Formula  Space group  experimental value  Theory  Result
Sc₂ZnS₄ thiospinel  -  a = 10.483 Å (spinel)  vdW-DF3-opt2  cell length a 10.453 angstrom
orthorhombic CoBaF₄  Cmc2₁  a = 4.21, b = 14.628, c = 5.852 Å (diffraction, on the paper's own axes)  B3LYP  cell length a 4.211 angstrom; lattice parameter b 14.962 angstrom; c-axis length 5.973 angstrom
orthorhombic NbCuK₂S₄  Fddd  a = 5.585, b = 13.132, c = 23.126 Å (diffraction, on the paper's own axes)  BLYP  cell length a 5.680 angstrom; lattice parameter b 13.809 angstrom; c-axis length 24.141 angstrom
cubic HoN  Fm-3m  a = 4.874 Å (NaCl type)  DFT-PBE  cell length a 4.876 angstrom
Tb4GaSbS9  Aea2  a = 13.53, b = 13.85, c = 14.05 Å (293 K, diffraction, on the paper's own axes)  r2SCAN+D4  cell length a 13.491 angstrom; lattice parameter b 13.834 angstrom; c-axis length 14.068 angstrom
monoclinic Hg₃Cs₂I₈  Cm  -  SCAN  cell length a 7.455 angstrom; lattice parameter b 22.216 angstrom; c-axis length 7.803 angstrom; angle between the a and c axes 109.77 deg
alpha-CaB₄O₇  -  -  AM05  cell length a 7.885 angstrom; lattice parameter b 9.873 angstrom; c-axis length 14.459 angstrom; angle between the a and c axes 120.79 deg
orthorhombic Cr₂MgO₄  Cmcm  a = 2.851, b = 9.489, c = 9.679 Å (powder, X-ray diffraction, on the paper's own axes)  PBE+D3  cell length a 2.807 angstrom; lattice parameter b 9.546 angstrom; c-axis length 9.701 angstrom
B2 RuGa  Pm-3m  a = 3.01 Å (diffraction)  PBE0  cell length a 2.994 angstrom
cubic Cs  Im-3m  a = 6.06 Å (bcc)  optB86b-vdW  cell length a 5.944 angstrom
cubic CoO  Fm-3m  a = 4.259 Å (rock-salt)  r2SCAN+D4  cell length a 4.222 angstrom
olivine Cd₂GeO₄  -  a = 11.12, b = 6.57, c = 5.19 Å (diffraction, on the paper's own axes)  DFT-PBEsol  cell length a 11.191 angstrom; lattice parameter b 6.560 angstrom; c-axis length 5.212 angstrom
rock-salt RbCl  Fm-3m  a = 6.54 Å  DFT (r2SCAN)  cell length a 6.615 angstrom
L12 Cu3Au  Pm-3m  a = 3.746 Å (polycrystal, X-ray diffraction)  revTPSS  cell length a 3.709 angstrom
tetragonal Mn₂BaAs₂  I4/mmm  a = 4.163, c = 13.448 Å (ThCr2Si2-type tetragonal, powder X-ray diffraction)  PBE+D3  cell length a 4.035 angstrom; c-axis length 13.089 angstrom
magnesite (MgCO₃)  -  a = 4.633, c = 15.016 Å (magnesite)  DFT (r2SCAN)  cell length a 4.627 angstrom; c-axis length 14.916 angstrom